First-principles data

compound  symmetry  system  method  result  experiment
Pd6B  Pmn2_1, #31  -  r2SCAN  shear modulus μ 50 GPa; E 137 GPa  -
Mg18GeSe6S13  R3, #146  -  r2SCAN+rVV10  atomic volume 18.5 Å³ per atom  -
Na2C2O4  P2_1/c, #14  -  G₀W₀@r2SCAN  calculated smallest vertical QP gap minus fundamental QP gap (G₀W₀ without e–h interaction) 0.00 eV  -
K2Pd2Se  I4/mmm, #139  -  HSE06  calculated lowest direct bandgap 1.30 eV; calculated Eg (with SOC) 1.17 eV  -
KSbS2  C2/c, #15  -  PBEsol  incompressibility 18 GPa  -
CsBiF6  R-3  -  r2SCAN  atomic volume 18.8 Å³ per atom  volume = 18.78 Å³/atom (diffraction)
Cu7Pd24InS14  Cm  (001) surface  the study of adsorption in HSE06+D4 (starting from r2SCAN's structures)  ΔE_H* (HSE06+D4) -0.40 eV  -
Rb2(NO2)Br  Pmc2_1, #26  -  HSE06+D3  formation enthalpy -1.30 eV per atom  -
Ba4Mo3O10  I4/mmm  -  r2SCAN  atomic volume 14.3 Å³ per atom  -
PtGa3Te (0001)  R-3m, #166  -  r2SCAN+D4  electron work function 4.59 eV  -
La4Mg3O9  Cmc2_1, #36  -  HSE06  calculated lowest direct bandgap 5.07 eV; D_calc 5.88 g/cm³; decomposition energy ΔEd (compound minus competing phases) 78 meV per atom  -
KCdP (11-22)  P6_3/mmc, #194  -  r2SCAN  surface energy γ 0.53 J/m²  -